compound & symmetry & case & experiment & theory & remark & result \\
\hline
Ca$_6$SnSiN$_2$ & Fm$\bar{3}$m, #225 & - & - & MACE-MPA-0 (machine-learned potential) & - & isotropic aggregate V$_P$ 5.538 km/s; polycrystalline transverse sound velocity 3.320 km/s; elastic-constant Debye temperature T$_D$ 378.2 K \\
Cd$_5$S$_2$Se$_2$Te & I$\bar{4}$m2, #119 & +0.75% biaxial strain in the (100) plane & - & Stillinger-Weber (force field) & - & E$_{strain}$ 1.014 meV/atom; mean biaxial stress (tension positive) 0.777 GPa \\
BaSrNb$_2$O$_6$ (barium strontium niobium oxide) & P4/mmm, #123 & - & - & MACE-MPA-0 (machine-learned potential) & - & enthalpy of formation -2.91 eV per atom \\
ordered ZnSe$_{0.5}$Te$_{0.5}$ & P3m1, #156 & +1.5% biaxial strain in the (11-20) plane & - & DFT-PBE & - & a-axis lattice constant 4.248 Å; c-axis lattice parameter 7.019 Å; density 5.172 g/cm3; nearest-neighbor distance averaged over all atoms 2.552 Å; d$_{min}$(Te–first shell) 2.638 Å; maximum first-shell bond length around tellurium 2.705 Å \\
In$_3$GaSbP$_3$ & R3m, #160 & -1.5% biaxial strain in the (0001) plane, other dimensions held & - & DFT (LDA) & - & nearest-neighbor distance averaged over all atoms 2.446 Å; d$_{min}$(Sb–first shell) 2.557 Å; maximum first-shell bond length around antimony 2.681 Å \\
SiH & P$\bar{3}$m1, #164 & - & a = 3.83, c = 5.4 Å (diffraction) & r2SCAN+D3(BJ) & doubtful & c-axis lattice parameter 4.943 Å \\
Ga$_5$InN$_6$ (gallium indium nitride) & P3m1, #156 & +0.5% biaxial strain in the (0001) plane & - & DFT-PBE & - & hole effective mass (harmonic mean over directions) 0.484 mₑ; E$_{strain}$ 0.648 meV/atom; mean biaxial stress (tension positive) 1.686 GPa \\
intermetallic Ti$_3$Nb$_2$Al$_{11}$ & P4mm, #99 & - & - & PET-MAD-S 1.6 (machine-learned potential) & - & stiffness matrix element C44 86.06 GPa; Voigt-Reuss-Hill Poisson ratio ν$_{VRH}$ 0.239; isotropic aggregate V$_P$ 6.976 km/s; polycrystalline transverse sound velocity 4.083 km/s; elastic-constant Debye temperature T$_D$ 536.6 K \\
MnFe2Ni9 & P4/mmm & - & - & DFT-PBE & - & total magnetic moment per atom 1.19 μ_B/atom \\
TiSiC$_2$ & R3m, #160 & -1.5% biaxial strain in the (0001) plane & - & PET-OMat-S+D3(BJ) (machine-learned potential) & - & volume per atom 11.4 Å³/atom \\
ZrSSe & P3m1, #156 & - & - & PBE+D3(BJ) & - & enthalpy of formation -1.50 eV per atom \\
Hf2VCN2 & P3m1 & on the lattice of Hf2ZrCN2 & - & DFT-PBE & - & DOS near E$_F$ (about ±0.2 eV) 0.454 states/eV per atom; directionally averaged bare plasma frequency 3.614 eV; intraband plasma frequency ω$_p$ (E ∥ ab) 4.290 eV; c-axis unscreened plasma energy 1.545 eV; direction-averaged ρλ 14.73 10⁻¹⁶ Ω m²; resistivity–mean free path product in the basal plane 10.63 10⁻¹⁶ Ω m² \\
ordered Hf$_{0.5}$Zr$_{0.5}$N & P$\bar{3}$m1, #164 & P-3m1 order with 12% unlike pairs & - & revPBE & - & volume per atom 12.1 Å³/atom \\
CSi$_2$O$_6$ & C2, #5 & - & - & mBJ & - & calculated VBM–CBM gap 8.61 eV \\
Ca$_3$Fe$_2$W$_2$O$_{12}$ (calcium iron tungsten oxide) & Pm, #6 & - & - & DFT-r2SCAN & - & maximum site-projected spin moment 4.140 μB \\
SbVSe4 & - & sheet, -1.6% uniaxial strain in its plane, at right angles to a shortest lattice vector & - & DFT-PBE & doubtful & DOS spin polarization near E$_F$ 41.38 % \\
Pb3ZrTi2O9 & P4mm & - & - & SCAN & - & calculated VBM–CBM gap 2.26 eV \\
zinc(II) sulfide (ZnS) & P6$_3$mc, #186 & +1.5% uniaxial strain along [0001] & unstrained ZnS (16-layer polytype, P63mc): volume = 19.78 Å³/atom (diffraction) & Stillinger-Weber (force field) & - & volume per atom 19.8 Å³/atom \\
ordered AlP$_{0.75}$As$_{0.25}$ & Amm2, #38 & - & - & GFN1-xTB (tight binding) & - & K$_0$ 70 GPa \\
tetragonal zirconium oxide & - & - & ZrO2 (tetragonal, P42/nmc): smallest direct gap = 5.87 eV (film, nanostructure, 5 nm layers in Al2O3 nanolaminate, Al2O3 absorption subtracted, optical transmission and reflection) & GW (G₀W₀@PBE) & - & calculated E$_g$^dir 5.689 eV \\
Fe3CoPtNi & P4mm & +1% biaxial strain in the (001) plane & - & revPBE & - & DOS near E$_F$ (about ±0.2 eV) 0.915 states/eV per atom; DOS spin polarization near E$_F$ -64.30 %; maximum site-projected spin moment 2.797 μB \\
Al$_3$PAs$_2$ & P3m1, #156 & +3% shear strain between [11-20] and [0001] & - & DFT-PBE & - & nearest-neighbor distance averaged over all atoms 2.425 Å; d$_{min}$(Al–first shell) 2.387 Å; maximum first-shell bond length around aluminum 2.480 Å \\
intermetallic TiMo$_3$ & Cmmm, #65 & - & - & DFT-PBE & - & volume per atom 15.9 Å³/atom \\
Co$_6$GeSi$_5$ & Pmm2, #25 & - & - & SevenNet-l3i5 (machine-learned potential) & without LO-TO splitting & highest optical phonon frequency at Γ 401 cm-1 \\